Benchmark for C3H16As2N2O8 (C2/c)

Volume: expt.: 8.55 Å³/atom (293 K, diffraction) | calculated: r²SCAN+rVV10 8.27 Å³/atom